{"formula": "Al2In4As3P3", "sg": "No. 156", "xc": "PET-OMat-S (machine-learned potential)", "remark": "without LO-TO splitting", "top optical phonon [cm-1]": 421}
{"formula": "Pb2Mn", "sg": "No. 140", "case": "+3% shear deformation between [110] and [001]", "xc": "PBEsol", "remark": "without LO-TO splitting", "top optical phonon [cm-1]": 160}
{"formula": "InCaAsO", "sg": "No. 186", "xc": "PBEsol", "remark": "without LO-TO splitting", "top optical phonon [cm-1]": 544}
{"formula": "c-boron nitride", "case": "+3.6% axial strain in the [001] direction", "xc": "AM05", "remark": "without LO-TO splitting", "top optical phonon [cm-1]": 1028, "lab value": "unstrained BN (zinc blende, F-43m): highest zone-centre phonon 1055 cm⁻¹ (UV Raman)"}
{"formula": "Sc3MgO", "sg": "No. 221", "case": "+4.5% shear deformation between [110] and [001]", "xc": "r²SCAN", "remark": "without LO-TO splitting", "top optical phonon [cm-1]": 413}
{"formula": "Ag2MgSiSe4", "sg": "No. 82", "xc": "HISS", "remark": "without LO-TO splitting", "top optical phonon [cm-1]": 423}
{"formula": "AlMn2LaMg", "sg": "No. 119", "xc": "PBEsol", "remark": "without LO-TO splitting", "top optical phonon [cm-1]": 301}
{"formula": "NiSnO3", "sg": "R-3", "xc": "r²SCAN", "remark": "without LO-TO splitting", "top optical phonon [cm-1]": 626}